First-principles data

DFT (r2SCAN) predicts that a random alloy of Sc0.75Ti0.25Pd2In in Fm-3m has a volume of 17.2 Å³/atom.
DFT (r2SCAN) predicts that a (101̄0)-oriented Eu₂Co₁₂P₇ surface in No. 174 (CoP termination above Co and, on the other side, Co termination above P and Eu) has a mean surface energy of 1.65 J/m² and a mean tensile surface stress averaged over directions of 0.9 N/m.
hybrid DFT (HSE06) gives Laᵢ diffusion in monoclinic HfO₂ (q=+3) (remark: In r2SCAN a form with the displaced host atom further from the guest, or the host further rearranged, lies up to 0.1 eV below the lowest compact form; this method missed its lab check) a migration barrier (along [1 1 0]) of 2.08 eV.
DFT (r2SCAN) gives the (10-12) surface of SrCuP in P63/mmc (ending in CuP over 2 Sr) an outer atoms move out from slab middle (Cu) of -0.26 Å and an outer atoms move out from slab middle (P) of -0.16 Å.
hybrid DFT (HSE06) predicts that magnesium on the aluminum site (Mg(Al)) in InAl₂As₃ in No. 9 (site at 0.0 0.25 0.5, multiplicity 4, Wyckoff letter a) has a transition level above valence band (0/-1) of 0.04 eV and a transition level below conduction band (0/-1) of 1.99 eV.
hybrid DFT (HSE06) gives selenium on the chlorine site (Se(Cl)) in CdC₄N₂H₄Cl₂ in No. 12 a transition level above valence band (+1/0) of 1.59 eV, a transition level below conduction band (+1/0) of 2.26 eV, a transition level above valence band (0/-1) of 2.53 eV and a transition level below conduction band (0/-1) of 1.31 eV.
r2SCAN+rVV10 with HSE06 band edges gives the indium vacancy (V(In)) in InSiTe₃ in No. 12 (remark: further charges may be stable) an emission width at 300 K (hole capture at charge 0) of 0.28 eV.
DFT (r2SCAN) predicts that a (1 0 0)-oriented Cr₃Rh surface in No. 223 (Cr termination above Cr₂Rh) has a work function of 3.93 eV.
DFT (r2SCAN) predicts that a (1 1 0)-oriented Sc₃RhC₄ surface in No. 12 (C termination above Sc, C and Rh) has a surface energy of 1.56 J/m2.
r2SCAN with HSE06 band edges predicts that the lithium interstitial (Liᵢ) in cubic BaF₂ (remark: further charges may be stable) has an emission width at 300 K (hole capture at charge 0) of 0.74 eV.
r2SCAN with HSE06 band edges gives aluminum on the zinc site (Al(Zn)) in Ag₂Zn₃F₈ in No. 12 (site at 0 0 0, multiplicity 2, Wyckoff letter a) a transition level above valence band (+1/0) of 3.48 eV and a transition level below conduction band (+1/0) of 0.12 eV.
Measurements on BaO2 (I4/mmm) find a volume of 16.52 Å³/atom (diffraction). DFT (r2SCAN) gives tetragonal BaO₂ in No. 139 a volume of 16.6 Å³/atom.
DFT (r2SCAN) predicts that a (2 0 1̄)-oriented Rh₃Te₄ surface in No. 12 (Te termination above Rh, Te and Rh) has a tensile surface stress averaged over directions of 1.2 N/m.
r2SCAN with HSE06 band edges predicts that potassium on the barium site (K(Ba)) in ordered Ba₀.₂₅Sr₀.₇₅O in No. 65 (remark: further charges may be stable) has an emission width at 300 K (electron capture at charge 0) of 0.52 eV.
DFT (r2SCAN) gives a (0 0 1)-oriented NiPt surface in No. 141 (NiPt termination above NiPt) an outer atoms move out from slab middle (Ni) of -0.12 Å and an outer atoms move out from slab middle (Pt) of -0.01 Å.
DFT (r2SCAN) gives a (1 1 0)-oriented type-I clathrate Ba₄Si₂₃ surface (half a layer of BaSi termination above Si) an outer atoms move out from slab middle (Ba) of -0.14 Å and an outer atoms move out from slab middle (Si) of 0.00 Å.